Calculated properties

[PBEsol] CoFeBi₂O₈ (Cmmm), at 3 GPa: density of states within about 0.4 eV of the Fermi level = 0.570 states/eV per atom, spin polarisation near the Fermi level = -20.88 %, largest spin moment on one atom = 1.699 μB
[OFR2] Cd₂SnPbAs₂Sb₂ (P1): density of states within about 0.2 eV of the Fermi level = 0.051 states/eV per atom
[MS-B86bl] Ta2Co2Al (P4/mbm): volume = 14 Å³/atom
[PBEsol] ZrPd₂Al (P6₃/mmc): volume = 17 Å³/atom
[SCAN+rVV10] Li₂HgGeS₂Se₂ (Fmm2), +2% biaxial strain in the (001) plane: mean electron mass = 0.18 m_e
[r2SCAN+D3(BJ)-ATM] Al₇PAs₄Sb₂ (R3m): energy of formation = -0.5 eV/atom
[PBEsol] Zn₆NAsBi₂ (Fm3̄m): energy of formation = 0.3 eV/atom
[EAM (force field)] TaTiPtAl₃ (P3̄m1), P-3m1 order with 62% unlike pairs (remark: doubtful: it relaxed to a cell whose proportions differ from the given one's by over 8%): bulk modulus = 115 GPa
[PBEsol] Ca₄TeSF₄ (Cmmm), +1.2% uniaxial strain along [010]: volume = 18 Å³/atom
[HSE06+D3] PdO₂F₂ (P1̄), at 1 GPa: volume = 12 Å³/atom
[MACE-MPA-0 (machine-learned potential)] MgGaAlS₃Se (Cm): energy of formation = -1.0 eV/atom
[HLE17] WTiSn2Se8 (C2/m), -1% biaxial strain in the (001) plane (remark: doubtful: the average over energy may be far from the value at the Fermi level itself, and can even change the other way): density of states within about 0.4 eV of the Fermi level = 0.507 states/eV per atom
[HSE06+D3] C₁₈H₁₀Cl₂ (P1̄), at 3 GPa: volume = 9 Å³/atom; vs experimental value: C18H10Cl2 (P-1) at ambient pressure: volume = 10.80 Å³/atom (293 K, diffraction)
[PBEsol] C38-type manganese aluminum germanide, +1% uniaxial strain along [100]: volume = 14 Å³/atom; vs experimental value: unstrained MnAlGe (P4/nmm): volume = 15.15 Å³/atom (diffraction)
[vdW-DF-cx] PdNi₃GeSi₃ (R3): density of states within about 0.2 eV of the Fermi level = 0.368 states/eV per atom
[vdW-DF-C09] Mg₂In₂Se₃Te₂ (P3̄m1): mean electron mass = 0.27 m_e
[AM05] AgCu (P4/mmm), -2% uniaxial strain along [100] (remark: doubtful: the k-mesh, or the interpolation on it, may be too coarse): density of states within about 0.2 eV of the Fermi level = 0.290 states/eV per atom
[PET-MAD-S 1.6+D3(BJ) (machine-learned potential)] C₄₈H₂₀Cl₄ (P1̄), at 2 GPa: lowest optical phonon at the zone centre (negative if imaginary) = 49.46 cm⁻¹
[r²SCAN] YTaNi₂Sn₂ (R3m): volume = 19 Å³/atom
[r²SCAN] Ru₂BiO₆ (P3̄1m), +1% biaxial strain in the (0001) plane (remark: doubtful: the average over energy may be far from the value at the Fermi level itself, and can even change the other way): density of states within about 0.2 eV of the Fermi level = 0.790 states/eV per atom
[r²SCAN] Co₅Ni₂Si₂Ge₂ (P3m1): net moment = 0.3 μB/atom
[LDA] Li₄SnSiS₆ (P1), +4.5% uniaxial strain along [100]: computed band gap = 2.2 eV
[PBEsol] CoNi₂Cu₃Al₆ (Pm), +3% biaxial strain in the (001) plane: net moment = 0.0 μB/atom
[r²SCAN] Ru₃Ag₂Co₂ (C2/m): density of states within about 0.2 eV of the Fermi level = 0.979 states/eV per atom, spin polarisation near the Fermi level = -15.37 %, largest spin moment on one atom = 1.930 μB